Calculated properties

Formula  Symmetry  Functional  Remark  Magnetic moment per atom [Bohr magnetons per atom]  lab value
AlTeI  Pnnm  r2SCAN+rVV10  -  0.0  -
ZrVIr  Amm2  r2SCAN meta-GGA  -  0.0  -
NdZnPO  R-3m, no. 166  r2SCAN+rVV10  4f moments left out  0.0  saturation moment per atom = 0.42 μB (trigonal rhombohedral bilayer triangular lattice, single crystal, in a saturating field, magnetization)
TbCuOS  P4/nmm, no. 129  r2SCAN meta-GGA  4f moments left out  0.0  -
Hg3Cd8RuSe12  P1, no. 1  r2SCAN+rVV10  -  0.1  -
pyrochlore Sc2Si2O7  Fd-3m  r2SCAN+rVV10  -  0.0  -
LiInO2  R-3m, no. 166  r2SCAN meta-GGA  -  0.0  -
Zr4Co2Cd2In3  P2/m, no. 10  r2SCAN meta-GGA  -  0.0  -
Ca2Cu2Zn15  R-3m  GGA-PBEsol  -  0.0  -
NiSi64  R-3m, no. 166  r2SCANh  -  0.0  -
DyNiSn4  Cmmm  r2SCAN meta-GGA  4f moments left out  0.0  -
CdZnSe2  P-4m2, no. 115  HSE06 hybrid DFT  -  0.0  -
Zr2Zn3Al  R-3m, no. 166  r2SCAN meta-GGA  -  0.0  -
AcSb  Fm-3m, no. 225  HSE06 hybrid DFT  -  0.0  -
HoNiGe  Pnma, no. 62  r2SCAN meta-GGA  4f moments left out  0.0  -
Ba3Ho2O5Cl2  I4/mmm, no. 139  r2SCAN meta-GGA  4f moments left out  0.0  -
Sr8As5Cl  I-4  r2SCAN+rVV10  -  0.0  -
PrPt4B  P6/mmm, no. 191  r2SCAN meta-GGA  4f moments left out  0.0  -
Y7Al24CrO48  C2, no. 5  r2SCAN meta-GGA  the magnetic order is undecided  0.0  -
Cd5In2Se8  I-4m2, no. 119  r2SCAN+rVV10  -  0.0  -
Ca3HfSi2O9  P21/c  r2SCAN meta-GGA  -  0.0  -
1T-HfSe2  P-3m1  r2SCAN+rVV10  -  0.0  -
Lu2MnTiO6  P21/c, no. 14  HSE06 hybrid DFT  -  0.0  -
Ga7RhTi8F48  P-1, no. 2  r2SCAN+U  the magnetic order is undecided  0.1  -